Computed values

compound  symmetry  system  theory  remark  formation energy [eV/atom]  measured
Si₇Ge₂C₂Sn₃  Cm  -  PET-MAD-S 1.6 (machine-learned potential)  -  0.3  -
titanium tribromide  R3̄  -  DFT (LDA)  doubtful: it includes the strain energy of another functional's geometry  -1.5  formation enthalpy = -1.416 eV/atom (298 K)
Mg2GeSnN4  Pc  -  DFT (LDA)  -  -0.9  -
L10 PtZn  P4/mmm  -  DFT (LDA)  doubtful: it includes the strain energy of another functional's geometry  -0.5  -
VSe2  P-3m1  sheet, 1 layer  DFT (LDA)  not the ground state; doubtful: it includes the strain energy of another functional's geometry  -0.7  -
CrVP₂Se₈  C2  nanosheet, 1 ML  DFT (LDA)  doubtful: it includes the strain energy of another functional's geometry  -0.1  -
2H-TaS2  P63/mmc  -  r²SCAN+D3(BJ)  -  -1.3  formation enthalpy = -354 kJ/mol (powder, Kubaschewski's thermochemical tables)
monoclinic KO₃Cl  -  -  SevenNet-l3i5 (machine-learned potential)  -  -0.8  formation enthalpy = -397.7 kJ/mol (298.15 K, National Bureau of Standards evaluation of thermochemical measurements)
Ag₂GeS₃  Cmc2₁  -  PET-MAD-S 1.6 (machine-learned potential)  -  -0.3  formation enthalpy = -198 kJ/mol (298 K, EMF)
Ru₃AlZr₂  P3̄m1  -  DFT-PBE  -  -0.7  -
sapphire (aluminum oxide)  -  -  MACE-MPA-0 (machine-learned potential)  -  -3.2  formation enthalpy = -1675.7 kJ/mol (corundum, single crystal, 298.15 K, combustion calorimetry)
As4S3Se3  Cm  sheet, 1 layer  PBE+D3(BJ)  -  -0.1  -
GaInSb₂  C2  -  r²SCAN+rVV10  -  -0.2  -
GaAl₂Sb₃  Cc  -  WC  doubtful: it includes the strain energy of another functional's geometry  -0.1  -
ScBC  P6₃/mmc  -  DFT-PBEsol  -  -0.7  -
nickel(II) telluride  R3̄m  nanosheet, 1 ML  DFT (r2SCAN)  doubtful: it includes the strain energy of another functional's geometry  -0.1  -